Experiment gives K (Im-3m) a volume of 72.23 Å³/atom (78 K, diffraction). r2SCAN0 predicts that body-centered cubic elemental potassium has an average volume per atom of 77.0 Å^3/atom.
When Ta4AlC3 (P63/mmc) is measured, the volume is 12.64 Å³/atom (293 K, diffraction). PBE+D3 gives Ta4AlC3 (space group P63/mmc) an average volume per atom of 12.6 Å^3/atom.
In the lab, RbBO2 (R-3c) shows a volume of 16.12 Å³/atom (293 K, diffraction). optB88-vdW predicts that RbBO2 (space group R-3c) has an average volume per atom of 15.9 Å^3/atom.
Measurements on CaZrO3 (Pm-3m) find a volume of 12.99 Å³/atom (diffraction). revPBE+D3 predicts that cubic perovskite calcium zirconium trioxide has an average volume per atom of 13.9 Å^3/atom.
In experiments on BiSCl (Pnma), the volume is 25.33 Å³/atom (diffraction). vdW-DF2 predicts that demicheleite-(Cl) (bismuth thiochloride) has an average volume per atom of 29.2 Å^3/atom.
In the lab, FeB (Pnma) shows a volume of 8.23 Å³/atom (300 K, diffraction). LDA predicts that B27 iron monoboride has an average volume per atom of 7.5 Å^3/atom.
Experimentally, ZrCl4 (P2/c) has a volume of 27.82 Å³/atom (diffraction). PBEsol gives ZrCl4 (space group P2/c) an average volume per atom of 30.5 Å^3/atom.
PBE predicts that zircon-type europium(III) vanadate has an average volume per atom of 14.4 Å^3/atom.
As measured, LuH2 (Fm-3m) has a volume of 10.62 Å³/atom (diffraction). RPBE predicts that fluorite-type lutetium dihydride (space group Fm-3m, no. 225) has an average volume per atom of 10.8 Å^3/atom.
In experiments on AgAsSe2 (R-3m), the volume is 22.54 Å³/atom (diffraction). PBEsol predicts that AgAsSe2 (space group R-3m, no. 166) has an average volume per atom of 20.6 Å^3/atom.
Measurements on VPt3 (I4/mmm) find a volume of 14.58 Å³/atom (diffraction). RPBE predicts that D022 VPt3 (space group I4/mmm) has an average volume per atom of 15.3 Å^3/atom.
When TlBiS2 (R-3m) is measured, the volume is 26.59 Å³/atom (295 K, diffraction). PBE+D3 gives TlBiS2 (thallium bismuth disulfide) (space group R-3m, no. 166) an average volume per atom of 26.7 Å^3/atom.
In the lab, CdSe (P63mc) shows a volume of 28.05 Å³/atom (diffraction). vdW-DF-cx predicts that wurtzite cadmium(II) selenide (space group P63mc, no. 186) has an average volume per atom of 28.4 Å^3/atom.
Experiment gives Co3Al2Si3O12 (Ia-3d) a volume of 9.41 Å³/atom (diffraction). HSEsol predicts that Co3Al2Si3O12 (space group Ia-3d, no. 230) has an average volume per atom of 9.2 Å^3/atom.
In the lab, C (Fd-3m) shows a volume of 5.67 Å³/atom (313 K, diffraction). AM05 gives C (carbon) (space group Fd-3m, no. 227) an average volume per atom of 5.6 Å^3/atom.
Measurements on TiPt (Pm-3m) find a volume of 16.26 Å³/atom (diffraction). BLYP predicts that α-TiPt has an average volume per atom of 16.4 Å^3/atom.
Measurements on CuGaS2 (I-42d) find a volume of 18.72 Å³/atom (diffraction). PBE+D3 gives chalcopyrite CuGaS2 (space group I-42d) an average volume per atom of 18.5 Å^3/atom.
Experiment gives BeO (P63mc) a volume of 6.90 Å³/atom (diffraction). revPBE gives wurtzite BeO (space group P63mc) an average volume per atom of 7.2 Å^3/atom.
In experiments on PbCl2 (Pnma), the volume is 25.91 Å³/atom (diffraction). AM05 gives cotunnite (plumbous chloride) (space group Pnma, no. 62) an average volume per atom of 27.0 Å^3/atom.
PBE gives Ru2VGe (ruthenium vanadium germanide) (space group Fm-3m, no. 225) an average volume per atom of 13.7 Å^3/atom.
When Cs2CrO4 (Pnma) is measured, the volume is 20.71 Å³/atom (diffraction). rVV10 gives Cs2CrO4 (dicesium chromate) (space group Pnma, no. 62) an average volume per atom of 21.0 Å^3/atom.
As measured, NiCl2 (R-3m) has a volume of 20.31 Å³/atom (diffraction). revPBE+D3 gives CdCl2-type nickelous chloride (remark: D3 may have made this false) an average volume per atom of 19.2 Å^3/atom.
As measured, KTaO3 (Pm-3m) has a volume of 12.69 Å³/atom (298 K, diffraction). r²SCAN predicts that KTaO3 (potassium metatantalate) (space group Pm-3m, no. 221) has an average volume per atom of 12.7 Å^3/atom.
Measurements on LaScO3 (Pnma) find a volume of 13.31 Å³/atom (diffraction). revTPSS predicts that orthorhombic lanthanum scandium oxide (space group Pnma, no. 62) has an average volume per atom of 13.3 Å^3/atom.